Computed values

formula & space group & system & method & remark & result & observed \\
\hline
IrAgNiAl$_{9}$ & P4mm, tetragonal & - & PBEsol & - & ρ 5.609 g/cc; average distance from each atom to its closest neighbor 2.702 Å; a-axis lattice constant 3.897 Å; lattice parameter c 11.73 Å; average Ni-site bond length (12 nearest neighbors) 2.713 Å & - \\
NbSnTe$_{4}$ & P3m1, trigonal & - & rVV10 & - & average volume per atom 31.4 Å³ per atom & - \\
ZrMo$_{3}$N$_{4}$ & P2/m, monoclinic & - & PBE & - & ρ 8.521 g/cc; average distance from each atom to its closest neighbor 2.189 Å; a-axis lattice constant 5.023 Å; b 2.928 Å; lattice parameter c 5.764 Å; lattice parameter β (conventional cell) 90.09 degrees & - \\
ZrNbN2 & P-6m2 & +3.6% uniaxial strain along [11-20], other dimensions held & PBE & - & average distance from each atom to its closest neighbor 2.235 Å; shortest Zr–X distance (X in the first shell) 2.294 Å; longest Zr bond length in the first coordination shell 2.327 Å & - \\
cubic PbZrO3 & Pm-3m & - & vdW-DF & - & average volume per atom 15.1 Å³ per atom & PbZrO3 (Pbam): volume = 14.25 Å³/atom (300 K, diffraction) \\
zinc-blende aluminum antimonide & - & - & PBE & - & theoretical smallest valence-to-conduction band gap at the same k-point 1.256 eV & smallest direct gap = 2.3 eV \\
FeB-type titanium monosilicide & Pnma, orthorhombic & ε_[010] = +3%, uniaxial & MACE-MPA-0 (machine-learned potential) & - & E$_{strain}$ 7.369 meV per atom; uniaxial normal stress (compression negative) 5.292 GPa & - \\
HfWN$_{2}$ & Pmm2, orthorhombic & - & PBE & - & ρ 14.68 g/cc; average distance from each atom to its closest neighbor 2.217 Å & - \\
θ-aluminum oxide & - & - & r2SCAN & - & hole effective mass m$_{h}$* harmonically averaged over directions 4.050 m0 & - \\
CoPtNi & I4mm & - & PET-OMat-S (machine-learned potential) & - & bulk modulus B$_{0}$ 191 GPa & - \\
HfWSi$_{4}$ & Amm2, orthorhombic & - & r2SCAN & - & average DOS within approximately ±0.2 eV of the Fermi level 0.422 states/eV per atom & - \\
beta-molybdenum disilicide & P6$_{2}$22, hexagonal & (0001)-plane biaxial strain: +2.4% & WC & doubtful: the gap is so narrow that the bands may be crossed or inverted & theoretical smallest valence-to-conduction band gap at the same k-point 0.381 eV & - \\
zinc-blende gallium nitride & - & - & PBE0@PBE & - & theoretical smallest valence-to-conduction band gap at the same k-point 3.389 eV & band gap = 3.3 eV (zincblende, 0 K, direct) \\
InGa$_{4}$AlP$_{6}$ & P3m1, trigonal & - & PBE & - & hole effective mass m$_{h}$* harmonically averaged over directions 0.319 m0 & - \\
TaMnRuAl & F$\bar{4}$3m, cubic & (001)-plane biaxial strain: -1% & LDA & - & average volume per atom 13.3 Å³ per atom & - \\
Sr$_{2}$FeNiO$_{5}$ & Fmm2, orthorhombic & - & PBE+U & - & largest local spin magnetic moment μ$_{spin}$ 4.180 Bohr magnetons & - \\
Pd2FeNiO4 & C2/m & - & HSE06 & - & theoretical band gap 0.00 eV & - \\
PdNiSi$_{4}$ & R$\bar{3}$m, rhombohedral & - & PET-OMat-S (machine-learned potential) & doubtful: it relaxed to a cell whose proportions differ from the given one's by over 8% & C44 27.83 GPa & - \\
KLaRu$_{2}$O$_{6}$ & P4/mmm, tetragonal & - & SevenNet-l3i5 (machine-learned potential) & without LO-TO splitting & highest Γ-point phonon frequency 583 cm^-1 & - \\
yttrium orthoaluminate & R32, rhombohedral & ε_[0001] = -2%, uniaxial & LDA & doubtful & hole effective mass m$_{h}$* harmonically averaged over directions 1.715 m0 & - \\
LaFe$_{4}$Ni$_{5}$In$_{2}$ & P4/mbm, tetragonal & - & PBE & - & a-axis lattice constant 8.465 Å; lattice parameter c 4.877 Å & - \\
La2C3 & I-43d & +0.8% biaxial strain in the (001) plane & PBE & - & theoretical band gap 0.00 eV & unstrained La2C3 (I-43d): band gap = 0 eV (a metal, no gap) \\
ordered Hf$_{0.25}$Ti$_{0.25}$Zr$_{0.5}$O$_{2}$ & I$\bar{4}$2m, tetragonal & ε_[001] = +1.5%, uniaxial & GLLB-SC & - & theoretical band gap 5.76 eV & - \\
boron nitride & P$\bar{6}$m2, hexagonal & (0001)-plane biaxial strain: +3% & rVV10 & - & average volume per atom 9.6 Å³ per atom & unstrained BN (F-43m): volume = 5.91 Å³/atom (diffraction) \\